Calculated properties

| Compound | Space group | Method | Remark | Formation enthalpy [eV atom⁻¹] | experiment |
|---|---|---|---|---|---|
| MgNi2Al | P4/mmm | PBEsol | - | -0.42 | - |
| Na3LiS4 | C222 | PBEsol | - | -0.79 | - |
| Bi2 Cs3 K2 Li1 | R-3m, rhombohedral | TPSS | - | -0.42 | - |
| Ag1 W5 | Cmmm, orthorhombic | mBEEF | doubtful: it includes the strain energy of another functional's geometry | 0.49 | - |
| Nb4RhPt3 | P4/mmm | PBEsol | - | -0.61 | - |
| Nb4Co6SiGe | P-6m2 | PET-OMat-S (machine-learned potential) | - | -0.40 | - |
| ZrTiSi4 | Pmma | r²SCAN | - | -0.60 | - |
| Ca4GeTe3S2 | P1 | PET-OMAD-S (machine-learned potential) | - | -1.47 | - |
| Re1 S5 Se1 W2 | Cm, monoclinic | LDA | doubtful: it includes the strain energy of another functional's geometry | -0.78 | - |
| Pd5Au7 | C2/m | PET-OMat-S (machine-learned potential) | - | -0.09 | - |
| As2 Pd8 Pt1 | C2/m, monoclinic | r2SCAN+SOC | doubtful: it includes the strain energy of another functional's geometry | -0.24 | - |
| Fe2 La4 Os1 Rh1 Si8 | Cm, monoclinic | PBEsol | - | -0.79 | - |
| Cd3 Mg1 Se3 Te3 Zn2 | Cm, monoclinic | r²SCAN | - | -0.74 | - |
| Co3 Mn2 Rh3 Ti8 | I4/mmm, tetragonal | r²SCAN | doubtful: it includes the strain energy of another functional's geometry | -0.51 | - |
| Bi4 Sc5 Te1 | I4/m, tetragonal | N12 | doubtful: it includes the strain energy of another functional's geometry | -0.66 | - |
| D024 ZrPd3 | P63/mmc | rev-vdW-DF2 | doubtful: it includes the strain energy of another functional's geometry | -0.85 | formation enthalpy = -337.6 kJ/mol (powder, direct synthesis calorimetry) |